Computed values

| Compound | Symmetry | System | Method | Volume [Å³/atom] | experiment |
|---|---|---|---|---|---|
| ordered PdSi0.25Ge0.75 | #107 | -0.8% strain applied along the [100] axis | PBE | 16 | - |
| L12 LaPd3 | #221 | - | LDA | 17 | volume = 18.85 Å³/atom (diffraction) |
| clinoenstatite-type MgGeO3 | - | +2.4% strain applied along the [001] axis | PBEsol | 11 | unstrained MgGeO3 (C2/c): volume = 10.88 Å³/atom (293 K, diffraction) |
| BiSeI | #62 | - | PET-OMAD-S (machine-learned potential) | 32 | volume = 32.34 Å³/atom (293 K, diffraction) |
| La2Zn3Sb4 | #215 | under 1 GPa | LDA | 34 | - |
| ZrTi3O8 | P2/m | - | rigid-ion Morse (force field) | 11 | - |
| rock-salt PbTe | Fm-3m | at 6 GPa | PBEsol | 30 | PbTe (Fm-3m) at ambient pressure: volume = 33.90 Å³/atom (diffraction) |
| ordered Hf0.5Zr0.5W2 | #216 | biaxial ε_∥ = +3%, (001) plane | MACE-MPA-0 (machine-learned potential) | 19 | - |
| CuBSe2 | #156 | - | PET-OMAD-S (machine-learned potential) | 17 | - |
| ZrTiN2 | C2/m | - | r2SCAN | 11 | - |
| CrAuO2 | #166 | under 10 GPa | PET-OMat-S (machine-learned potential) | 12 | - |
| InGaSeTe | #160 | biaxial ε_∥ = +1.2%, (0001) plane | PET-OMat-S+D3(BJ) (machine-learned potential) | 30 | - |